Calculated properties

La2NiSn [Pnma]; BEEF-vdW; theoretical band gap 0.00 eV
Ba2RuZnO6 [Fm-3m]; PBEsol+SOC (remark: not the ground state); density of electronic states g(E) within roughly 0.2 eV on either side of the Fermi level 0.525 states/eV per atom; largest atomic spin magnetic moment 1.184 Bohr magnetons; largest single-atom μ_orb (magnitude) 0.058 Bohr magnetons
MnBa2P2O8 [C2/m], (001) biaxial strain, ε = +1.6%; HSE06; volume per atom 16.9 A^3/atom [experimental value: unstrained MnBa2P2O8 (P21/c): volume = 14.89 Å³/atom (diffraction)]
Mn-Co-Pt-Ni compound Mn2Co3PtNi2 [Pmm2]; HSE06 (remark: doubtful: it relaxed to a cell whose proportions differ from the given one's by over 8%); E_f -0.34 eV atom⁻¹
CuCoCl3I [P1]; PBEsol; net spin moment 0.66 μB per atom
TiFePb2O6 (titanium iron lead oxide) [Fm-3m]; LDA (remark: doubtful: it includes the strain energy of another functional's geometry); E_f -2.18 eV atom⁻¹
BiAsTe [Pnma]; r2SCAN; E_f -0.06 eV atom⁻¹
Pt-Ni-Cu compound Pt4NiCu5 [P4/mmm], (001) biaxial strain, ε = +2%; PET-OMat-S (machine-learned potential); strain energy 2.583 meV/atom; half-trace of the in-plane stress tensor (compression negative) 1.242 GPa
CHN5O3 [Cc], -2.4% uniaxial strain along [001], other dimensions held; PET-MAD-S 1.6+D3(BJ) (machine-learned potential); strain energy 0.589 meV/atom; uniaxial stress (tension positive) -0.727 GPa
Ni-In compound Ni2In3 [P-3m1], -1.5% [11-20] uniaxial strain; SevenNet-0 (machine-learned potential); volume per atom 18.1 A^3/atom [experimental value: unstrained Ni2In3 (P-3m1): volume = 17.65 Å³/atom (diffraction)]
Li4LuSc3Te8 (lithium lutetium scandium telluride) [C2/m]; HISS+SOC; theoretical direct band gap 1.242 eV; direction-averaged hole mass mh (harmonic mean) 0.234 m0
GaNbO4 (gallium niobium oxide) [C2/m], (001) biaxial strain, ε = +3%; PBEsol (remark: doubtful); direction-averaged hole mass mh (harmonic mean) 2.898 m0
Sn3Ge7Si2 [Cm]; LDA; density of electronic states g(E) within roughly 0.4 eV on either side of the Fermi level 0.135 states/eV per atom
CaAuCdGe2 (calcium gold cadmium germanide) [I-4m2], with the lattice vectors of BaAuCdGe2; TM; density of electronic states g(E) within roughly 0.2 eV on either side of the Fermi level 0.251 states/eV per atom
Sc2Y2GaAs5 (scandium yttrium gallium arsenide) [R-3m]; HLE17; theoretical band gap 0.00 eV
TlF (thallium fluoride) [Fm-3m]; LDA; direction-averaged hole mass mh (harmonic mean) 0.346 m0
C6H3I3 [P212121], at 6 GPa; r²SCAN+D3(BJ) (remark: without LO-TO splitting); ω_max(Γ) 3210 cm-1
Fe-Ni compound Fe4Ni5 [I4/m]; PBEsol+DMFT; maximum dynamically screened moment of a d shell in the paramagnetic state 1.940 Bohr magnetons; max. d-shell μ_inst 2.428 Bohr magnetons
Mg4HfSiO8 [P3m1]; DD-r²SCANH; onset of the high-absorption region (α ≥ 10/μm) 8.777 eV; R at 589 nm 5.859 %; real part of the complex refractive index at 589 nm 1.639; extinction coefficient k at 589 nm 0.000; real part of the complex refractive index at 193 nm 1.778; extinction coefficient k at 193 nm 0.000
OsKOCl4 [C2/m], +1.6% [010] uniaxial strain; HSE06+D3(BJ) (remark: doubtful: the k-mesh, or the interpolation on it, may be too coarse); net spin moment 0.14 μB per atom
GaIn3NSb3 [Pm]; r2SCAN; volume per atom 27.6 A^3/atom
MgCd4STe4 [Cm]; PBEsol; E_f -0.52 eV atom⁻¹
Rb2CsNbO4 [Aem2]; PBEsol; crystal density 3.874 g/cm^3; average nearest-neighbor distance ⟨dNN⟩ 2.209 angstrom; unit-cell edge length a 8.320 angstrom; cell parameter along the b axis 8.343 angstrom; c 11.38 angstrom
W-Ir-Co-Cu compound WIrCoCu [F-43m]; HSE06 (remark: doubtful); net spin moment 0.27 μB per atom
AuSbAs [P213]; PET-OMat-S (machine-learned potential); volume per atom 23.3 A^3/atom
NaCu2LaAs2 (sodium copper lanthanum arsenide) [P-3m1], with the lattice vectors of NaCu2LaP2; HSE06; density of electronic states g(E) within roughly 0.2 eV on either side of the Fermi level 0.086 states/eV per atom
Sr-Au-Zn compound SrAu5Zn [I-4m2]; vdW-DF-cx (remark: doubtful: the k-mesh, or the interpolation on it, may be too coarse); density of electronic states g(E) within roughly 0.2 eV on either side of the Fermi level 0.369 states/eV per atom
RuMoTa4C2N4 [Cm], (001) biaxial strain, ε = +0.5%; LAK; density of electronic states g(E) within roughly 0.4 eV on either side of the Fermi level 0.399 states/eV per atom
BaZnSi (barium zinc silicide) [P63/mmc]; MACE-MPA-0 (machine-learned potential); volume per atom 27.4 A^3/atom [experimental value: volume = 26.90 Å³/atom (diffraction)]
Pd-Cu compound Pd5Cu [P4/mmm]; r2SCAN; crystal density 11.43 g/cm^3; average nearest-neighbor distance ⟨dNN⟩ 2.684 angstrom; unit-cell edge length a 2.755 angstrom; c 11.41 angstrom; mean distance between the copper site and the 12 closest atoms 2.661 angstrom
MoW3S6Se2 [P3m1]; GFN1-xTB (tight binding); bulk modulus 59 GPa
In6PBi2Sb3 [Cm], +2% [001] uniaxial strain; PET-MAD-S 1.6 (machine-learned potential); volume per atom 34.6 A^3/atom